When Ag4ClI3 (P3m1) is calculated with PET-MAD-S 1.6+D3(BJ) (machine-learned potential), the GH is 6.05 GPa, the Hill Young's modulus EH is 16.45 GPa, the elastic modulus C11 is 31.01 GPa, the elastic modulus C12 is 20.60 GPa, the elastic modulus C13 is 11.17 GPa and the elastic modulus C33 is 29.82 GPa.
When Pd2CuSn (Pmm2) is calculated with MACE-MPA-0 (machine-learned potential), the GH is 33.13 GPa, the Hill Young's modulus EH is 91.16 GPa, the VRH Poisson's ratio is 0.376, the polycrystalline longitudinal sound velocity is 4.020 km s⁻¹, the aggregate shear-wave velocity VS is 1.792 km s⁻¹ and the Debye temperature ΘD from the average sound velocity is 239.4 K.
When SiGe (P3m1) is calculated with PET-OMAD-S (machine-learned potential), the GH is 46.35 GPa, the Hill Young's modulus EH is 115.5 GPa, the elastic modulus C11 is 141.8 GPa, the elastic modulus C12 is 49.34 GPa, the elastic modulus C13 is 34.33 GPa and the elastic modulus C33 is 163.9 GPa.
When CoPdB (Ima2) is calculated with MACE-MPA-0 (machine-learned potential), the GH is 53.98 GPa, the Hill Young's modulus EH is 149.1 GPa, the VRH Poisson's ratio is 0.381, the polycrystalline longitudinal sound velocity is 5.450 km s⁻¹, the aggregate shear-wave velocity VS is 2.393 km s⁻¹ and the Debye temperature ΘD from the average sound velocity is 369.1 K.
We ran MACE-MPA-0 (machine-learned potential) on Zr2MnCoSe2 (R3m) and found that its GH is 31.84 GPa, its Hill Young's modulus EH is 89.66 GPa, its elastic modulus C11 is 202.3 GPa, its elastic modulus C12 is 140.9 GPa, its elastic modulus C13 is 140.3 GPa and its elastic modulus C33 is 210.5 GPa.
When Ni4GeSi3 (R3) is calculated with MACE-MPA-0 (machine-learned potential), the GH is 55.21 GPa, the Hill Young's modulus EH is 149.8 GPa, the elastic modulus C11 is 264.8 GPa, the elastic modulus C12 is 131.6 GPa, the elastic modulus C13 is 137.2 GPa and the elastic modulus C33 is 230.1 GPa.
We ran GGA-PBE on GaAlBi2 (P-4m2) (with the lattice vectors of GaAlSb2) (remark: doubtful) and found that its GH is 17.29 GPa, its Hill Young's modulus EH is 47.19 GPa, its elastic modulus C11 is 83.24 GPa, its elastic modulus C12 is 42.36 GPa, its elastic modulus C13 is 49.36 GPa and its elastic modulus C33 is 75.90 GPa.
When KLaNb2O6 (P4/mmm) is calculated with MACE-MPA-0 (machine-learned potential), the GH is 65.32 GPa, the Hill Young's modulus EH is 174.4 GPa, the elastic modulus C11 is 311.3 GPa, the elastic modulus C12 is 99.52 GPa, the elastic modulus C13 is 106.6 GPa and the elastic modulus C33 is 338.1 GPa.
We ran r²SCAN on SnSi7 (I-42m) (on the lattice of GeSi7) and found that its GH is 62.48 GPa, its Hill Young's modulus EH is 158.1 GPa, its elastic modulus C11 is 174.0 GPa, its elastic modulus C12 is 81.77 GPa and its elastic modulus C13 is 81.46 GPa.
When InAlSe3 (P63/mmc) is calculated with PET-OMAD-S (machine-learned potential), the GH is 20.90 GPa, the Hill Young's modulus EH is 56.74 GPa, the elastic modulus C11 is 89.19 GPa, the elastic modulus C12 is 71.42 GPa, the elastic modulus C13 is 37.94 GPa and the elastic modulus C33 is 124.4 GPa.
Experiment gives InP (F-43m) a shear modulus of 34.3 GPa (isotropic average of measured elastic constants) and a Young's modulus of 95 GPa (polycrystal). When zinc-blende InP (F-43m) is calculated with vdW-DF-cx, the GH is 30.31 GPa, the Hill Young's modulus EH is 78.28 GPa and the energy relative to wurtzite is -7.24 meV per atom.
When TlCaF3 (Pm-3m) (with the lattice vectors of CsCaF3) is calculated with PET-OMat-S (machine-learned potential), the GH is 21.05 GPa, the Hill Young's modulus EH is 53.70 GPa, the elastic modulus C11 is 80.08 GPa, the elastic modulus C12 is 19.87 GPa, the elastic modulus C44 is 16.51 GPa and the VRH Poisson's ratio is 0.276.